monteponite (cadmium monoxide)
functional: SCAN
mean atomic volume: 13.0 Å3/atom
lab value: volume = 12.95 Å³/atom (diffraction)

tetragonal Tl<sub>4</sub>CdI<sub>6</sub> (P4/mnc, no. 128)
functional: HSE06
mean atomic volume: 40.3 Å3/atom
lab value: volume = 37.19 Å³/atom (293 K, diffraction)

orthorhombic SrSn<sub>2</sub>Se<sub>4</sub> (Fdd2, no. 43)
functional: revPBE
remark: it relaxed far from the starting structure
mean atomic volume: 34.0 Å3/atom
lab value: volume = 28.99 Å³/atom (293 K, diffraction)

rock-salt sodium fluoride
functional: vdW-DF-cx
mean atomic volume: 12.9 Å3/atom
lab value: volume = 12.44 Å³/atom (303 K, diffraction)